Calculated properties

- ordered Ge$_{0.25}$Sn$_{0.75}$ in P2/m, no. 10, neutral vacant germanium site, 32-atom cell: r²SCAN density of states within about 0.4 eV of the Fermi energy 0.199 states/eV per atom
- rock-salt MnO in Fm-3m, (001) surface, 11.1 Å film: PBE (remark: not the ground state) γ$_{surf}$ 0.5 J m⁻²
- InAlGa2P4 in Cm: HSE06@PBE calculated band gap E$_{g}$ 2.0 eV
- LaNbO$_{4}$ in I4$_{1}$/a, no. 88, (001) facet, 8.8 Å film: PBE ionization potential 6.9 eV
- MoSeTe in P$\bar{6}$m2, no. 187: LDA G$_{VRH}$ 35.74 GPa, aggregate Young's modulus Y (VRH) 86.29 GPa, elastic modulus C$_{11}$ 164.6 GPa, elastic modulus C$_{12}$ 40.58 GPa
- GeSi7 in R3m, P substituting for Ge, 1 in 4: SevenNet-0 (machine-learned potential) substitutional energy -0.2 eV
- ordered Ba$_{0.75}$Sr$_{0.25}$SnO$_{3}$ in Pmm2, no. 25: PBEsol electron effective mass 0.27 m_e
- zinc-blende BeTe: PBE0@PBE calculated band gap E$_{g}$ 3.2 eV [expt.: band gap = 2.8 eV]
- HfSe$_{2}$ in P$\bar{3}$m1, no. 164, substitutional zirconium impurity at the hafnium site, under -1.5% of biaxial strain in the (0001) plane, 1 in 9: SevenNet-0 (machine-learned potential) (remark: doubtful: it includes the strain energy of another functional's geometry) substitutional energy 0.1 eV
- ordered Cd$_{0.5}$Mg$_{0.5}$Cl$_{2}$ in C2/m, no. 12, two-dimensional crystal, 5 layers: PBE0 ionization potential 9.2 eV
- 4H-Cu in P63/mmc: PBEsol+D3(BJ) mean atomic volume 11 Å³ per atom [expt.: Cu (Fm-3m): volume = 11.81 Å³/atom (diffraction)]
- CaF$_{2}$ in Fm$\bar{3}$m, no. 225: PBEsol0 calculated widest band gap in the vicinity of the Fermi level 10.10 eV, calculated HOMO-LUMO energy gap ΔE$_{HL}$ 10.10 eV [expt.: band gap = 11.8 eV]